HSE06 hybrid DFT run on Ag2PdO2 (Immm), +2% biaxial strain in the (010) plane finished: theoretical direct band gap = 2.262 eV
r2SCAN meta-GGA run on Mg2SeS (P-4m2), -2% uniaxial strain along [100] finished: theoretical direct band gap = 3.398 eV
HSE06 hybrid DFT run on hexagonal LiS (P6₃/mmc), +3% biaxial strain in the (0001) plane finished: theoretical direct band gap = 2.513 eV, hole effective mass m_h* harmonically averaged over directions = 0.866 m_0, energy relative to the unstrained structure = 8.810 meV per atom, mean in-plane stress (negative in compression) = 2.758 GPa
DFT-LDA run on rhombohedral Sc₆TeO₁₂ (R3̄), at 8 GPa finished: theoretical direct band gap = 3.908 eV
HSE06 hybrid DFT run on hexagonal CaCdOS (P6₃mc), +1.5% uniaxial strain along [0001], other dimensions held finished: theoretical direct band gap = 2.740 eV
DFT (PBEsol) run on CdZrF6 (R-3) finished: theoretical direct band gap = 6.340 eV
HSE06 hybrid DFT run on tetragonal Zn₅In₂S₈ (I4̄m2), -0.8% uniaxial strain along [110] finished: theoretical direct band gap = 2.671 eV, hole effective mass m_h* harmonically averaged over directions = 0.530 m_0, energy relative to the unstrained structure = -0.349 meV per atom, σ_uniaxial (tensile > 0) = -0.294 GPa [lab value: unstrained Zn5In2S8 (P3m1): band gap = 2.88 eV (powder, diffuse reflectance)]
r2SCANh run on Rb4ZnCdGeSn (Cm), on the lattice of Rb4ZnCdPbSn finished: theoretical direct band gap = 0.972 eV